Simulation summary

## Ta2W3MoN6 (P3m1, No. 156), +3% isotropic strain within the (11-20) plane
PET-OMat-S (machine-learned potential) results
mean atomic volume: 12.6 A^3/atom

## SnSi5Ge6 (Cm, No. 8)
PET-OMAD-S (machine-learned potential) results
G_VRH: 39.51 GPa
Hill-averaged Young's modulus: 99.97 GPa

## TaCo2Ag (P4/mmm, No. 123)
vdW-DF-cx results
Fermi-surface average of v_F: 4.208 10⁵ m/s

## fluoroperovskite CsCaF3, (001) in-plane biaxial strain of +3%, no out-of-plane cell relaxation
GGA-PBE results
mean nearest-neighbor separation: 2.519 Å
shortest bond length from F to its first coordination sphere: 2.292 Å
first-shell F bond distance (max.): 2.360 Å

## face-centered cubic Pt
r2SCAN meta-GGA results
near-Fermi-level density of states (DOS, window half-width ≈ 0.2 eV): 1.704 states/eV per atom
Fermi-surface average of v_F: 4.526 10⁵ m/s

## CsLiAu2Cl6 (I-4m2)
r2SCAN meta-GGA results
lattice constant a: 7.336 Å
c: 10.81 Å
crystallographic density D_x: 4.263 g/cm^3
mean nearest-neighbor separation: 2.602 Å
shortest bond length from Cs to its first coordination sphere: 3.689 Å
first-shell Cs bond distance (max.): 3.754 Å

## ordered Hg0.25Zn0.75S (P-4m2, No. 115), -1.2% isotropic strain within the (001) plane
GGA-PBEsol results
lowest optical phonon frequency at Γ (imaginary shown as negative): 30.96 cm⁻¹

## LiMnAsO4 (I-4, No. 82), ε_[001] = +1.6%, uniaxial
GGA-PBE results
remark: doubtful
directionally averaged hole effective mass (harmonic mean): 8.617 m0

## SnZnTe2, two-dimensional (2D) nanosheet
GGA-PBE results
theoretical lowest direct band-gap energy E_dir: 1.169 eV

## LaYAl2O6 (P4/mmm), at 1.5 GPa
HSE06@PBE results
theoretical band-gap energy: 4.91 eV

## HfSnS4 (I212121, No. 24)
r2SCAN meta-GGA results
crystallographic density D_x: 4.800 g/cm^3
mean nearest-neighbor separation: 2.486 Å
lattice constant a: 7.115 Å
lattice parameter b: 7.130 Å
c: 23.21 Å

## Sb2SeTe2, two-dimensional (2D) nanosheet, +1% uniaxial strain along the shortest lattice vector
GGA-PBEsol results
ionization energy: 4.97 eV

## Hf6ZrN7 (C2/m, No. 12), +1.6% isotropic strain within the (001) plane
r2SCAN meta-GGA results
near-Fermi-level density of states (DOS, window half-width ≈ 0.4 eV): 0.311 states/eV per atom
energy relative to the unstrained structure: 9.608 meV per atom
direction-averaged in-plane stress σ_ip (positive for tension): 8.388 GPa

## KGd2Cu3S5 (Cmcm, No. 63)
PBE+U results
maximum spin magnetic moment on a single atom: 6.860 μB

## HfSi5N8 (Pm, No. 6)
PET-OMAD-S+D3(BJ) (machine-learned potential) results
remark: without LO-TO splitting
highest phonon wavenumber at q = 0 (without LO–TO splitting): 1104 cm⁻¹

## NbWS3Se (P3m1, No. 156)
SCAN results
near-Fermi-level density of states (DOS, window half-width ≈ 0.2 eV): 0.448 states/eV per atom

## ZrSeTe (P3m1, No. 156)
PBE+D3(BJ) results
mean atomic volume: 26.5 A^3/atom

## InGa3Al2N6 (P-4m2, No. 115), +1.5% isotropic strain within the (001) plane
MACE-MPA-0 (machine-learned potential) results
mean atomic volume: 12.1 A^3/atom

## MgGeO3 (R32, No. 155), +0.8% isotropic strain within the (11-20) plane
MACE-MPA-0 (machine-learned potential) results
energy relative to the unstrained structure: 1.258 meV per atom
direction-averaged in-plane stress σ_ip (positive for tension): 2.478 GPa

## Sc2InGaO6 (R3, No. 146), ε_[11-20] = +1.2%, uniaxial
GGA-PBEsol results
remark: doubtful
directionally averaged hole effective mass (harmonic mean): 1.454 m0

## Pt4Bi7Sb (R3, No. 146)
GGA-PBEsol results
mean atomic volume: 24.9 A^3/atom

## diamond-cubic Ge (Fd-3m, No. 227)
GGA-PBE results
G_VRH: 44.23 GPa
Hill-averaged Young's modulus: 106.4 GPa
elastic stiffness coefficient c11: 104.1 GPa
elastic stiffness coefficient c12: 37.36 GPa
elastic stiffness coefficient c44: 53.39 GPa
VRH Poisson's ratio: 0.203
experiment: shear modulus = 54.8 GPa, Young's modulus = 138 GPa, C11 = 129.8 GPa (diamond structure, elastic wave velocity), C12 = 47.9 GPa (diamond, single crystal), C44 = 67.1 GPa (at room temperature, by ultrasonic waves, on a single crystal), Poisson's ratio = 0.27 (diamond, 300 K)

## Cd2YCP (P4mm)
PET-OMAD-S (machine-learned potential) results
B_0: 63 GPa

## PdPtNi2 (P2/m)
SevenNet-0 (machine-learned potential) results
G_VRH: 62.43 GPa
Hill-averaged Young's modulus: 169.6 GPa
VRH Poisson's ratio: 0.358
aggregate compressional wave velocity V_P: 4.685 km s⁻¹
shear sound speed (polycrystalline): 2.201 km s⁻¹
Debye temperature derived from elastic moduli: 309.8 K

## NiHfNb2O8 (P2)
PBE+U results
total magnetic moment per atom: 0.17 μB per atom

## niggliite (PtSn), ε_[1-100] = +1%, uniaxial
GGA-PBEsol results
lattice constant a: 4.149 Å
c: 5.436 Å
crystallographic density D_x: 12.97 g/cm^3
mean nearest-neighbor separation: 2.731 Å
shortest bond length from Sn to its first coordination sphere: 2.744 Å
first-shell Sn bond distance (max.): 2.746 Å
experiment: unstrained PtSn (NiAs type, P63/mmc): a = 4.1, c = 5.42 Å; unstrained PtSn (niggliite, nickeline group, P63/mmc): density = 13.18 g/cm³

## ScRh3Co3P4 (Pm, No. 6), ε_[010] = -1.2%, uniaxial
GGA-PBEsol results
near-Fermi-level density of states (DOS, window half-width ≈ 0.4 eV): 0.590 states/eV per atom
energy relative to the unstrained structure: 1.317 meV per atom
uniaxial stress (tension positive): -2.767 GPa

## PtZnO2 (P4/nmm), -1.5% biaxial strain in the (001) plane
rev-vdW-DF2 results
theoretical band-gap energy: 0.92 eV

## SnGe2SiO8 (P3, No. 143), pressurized to 10 GPa
MACE-MPA-0 (machine-learned potential) results
mean atomic volume: 15.9 A^3/atom

## SnCdO2 (P4mm, No. 99), in the unit cell of SnMgO2
r2SCAN meta-GGA results
electron effective mass: 0.35 m0

## LiPbSn (P63/mmc, No. 194)
AM05 results
mean atomic volume: 25.7 A^3/atom

## InAlGaN3 (Cm, No. 8)
DFT-LDA results
mean atomic volume: 12.1 A^3/atom